Calculated properties

At the r²SCAN with HSE06 band edges level, InGaAs2(110) with a LaCu2 overlayer (remark: this method failed its lab check) shows an electron barrier of -0.07 eV and a hole barrier of 0.59 eV.
At the r2SCAN meta-GGA level, SiGe(110) with a ZrNi3 overlayer shows an interface energy of 0.35 J/m².
According to r2SCAN meta-GGA, MoP on ZnO(0001) has an interface energy of 1.04 J/m².
At the HSE06 + SOC level, GaN/Al0.375Ga0.625N on GaN(0001) shows an electron barrier from the first layer into the second of 0.416 eV, a calculated first layer's gap of 3.223 eV and a calculated second layer's gap of 3.881 eV.
According to r2SCAN meta-GGA, crystalline Hf3V on amorphous HfO2 (remark: a learned potential made the glass) has a work function of the parted electrode of 3.905 eV and a unrelaxed work of separation of 4.164 J/m².
At the HSE06 hybrid DFT level, HfSrO3 (Pnma) shows a calculated band gap with spin-orbit coupling of 5.74 eV. Measurements on HfSrO3 (Pnma) find a band gap of 6.1 eV (film, spectroscopic ellipsometry).
At the r²SCAN+rVV10 level, a film of tetragonal CuInSe2(101) on TiO2(110) (P42/mnm) shows a work of separation of 0.65 J/m², a shortest distance across of 2.20 Å and an interface dipole of 0.10 eV.
At the r²SCAN with HSE06 band edges level, Si(001) with a Mo3Si overlayer, with interfacial As (remark: this method failed its lab check) shows an electron barrier of 0.51 eV and a hole barrier of 0.61 eV.
At the r²SCAN with HSE06 band edges level, Si(001) with a TaSi2 overlayer, with interfacial Li (remark: this method failed its lab check) shows an electron barrier of 0.41 eV and a hole barrier of 0.70 eV.
At the HSE06 + SOC level, ZnS0.5625Te0.4375/ZnS0.1875Se0.8125 on GaAs(001) shows an electron barrier from the first layer into the second of -0.308 eV, a hole barrier from the first layer into the second of 0.507 eV, a calculated first layer's gap of 2.200 eV and a calculated second layer's gap of 2.399 eV.
According to HSE06 hybrid DFT, Y3Si5(0001)/Si(111) interface with As substituted for Si (at a coverage of 1.3 × 10¹⁴ atoms cm⁻²) (remark: a lone dopant may differ; an idealized interface; the same calculation in r2SCAN failed its lab check) has a segregation energy (from the interior of Si) of -0.87 eV, a segregation energy (from the interior of Y3Si5) of 0.56 eV, a partition energy (inside Y3Si5 less inside Si) of -1.43 eV and a shift of the electron barrier (doped less clean) of -0.01 eV.
According to r2SCAN meta-GGA, the interface between crystalline Y and a-HfO2 (remark: a learned potential made the glass) has a work function of the parted electrode of 3.195 eV and a unrelaxed work of separation of 4.195 J/m².
At the r²SCAN with HSE06 band edges level, Ge(110) with a ZrIr3 overlayer (remark: this method failed its lab check) shows an electron barrier of 0.47 eV and a hole barrier of 0.19 eV.
At the r²SCAN+rVV10 level, a film of hexagonal VB2(10-12) on monoclinic ScTaO4(11-1) (remark: this method failed a lab check: work of separation) shows a work of separation of 1.79 J/m².
According to r²SCAN with HSE06 band edges, 3C-SiC(001) with a HfCo2 overlayer (remark: this method failed its lab check) has an electron barrier of 0.66 eV and a hole barrier of 1.56 eV.
According to r²SCAN with HSE06 band edges, V3Cr on amorphous ZrO2 (remark: a learned potential made the glass; doubtful) has a hole barrier of 4.001 eV.
At the r²SCAN+rVV10 level, a film of rock-salt InTe(100) on orthorhombic Sr3GeO(010) shows a shortest distance across of 2.19 Å and an interface dipole of 2.26 eV.
According to r2SCAN meta-GGA, the interface between Pd3Ir and a-HfO2 (remark: a learned potential made the glass; this method failed a lab check: effective work function on HfO₂) has an effective work function of 4.809 eV.
According to r²SCAN+rVV10, the N-terminated Ta2N(0001) (ε-Fe2N type)–Co(0001) interface (remark: this method failed its lab check) has a work of separation of 2.76 J/m², a work of adhesion (at most twice the metal's surface energy) of 2.76 J/m² and a contact angle of 85 degrees.
According to HSE06 + SOC, Al0.3125Ga0.6875N/Al0.125Ga0.875N, strained to GaN (0001) (remark: this method failed a lab check: barrier for holes) has a hole barrier from the first layer into the second of -0.112 eV.
At the r²SCAN with HSE06's opening level, amorphous SiO2/largely crystalline HfO2 with an oxide layer of 50% Ag and 50% Tl (remark: a learned potential made the glass) shows a calculated slab gap of 3.441 eV.
At the r²SCAN+rVV10 level, a film of hexagonal AlN(10-10) on trigonal SrZn2P2(10-11) shows a work of separation of 1.05 J/m², a shortest distance across of 2.02 Å and an interface dipole of 0.51 eV.
According to r2SCAN meta-GGA, the a-Hf0.6Sc0.4O1.8–4H-SiC interface (remark: a learned potential made the glass) has an insulator density of 7.008 g/cm³ and an insulator's optical permittivity of 4.088.
At the r²SCAN+rVV10 level, a film of fcc Cu(111) on cubic PbSe(111) (remark: this method failed a lab check: work of separation) shows a work of separation of 0.69 J/m².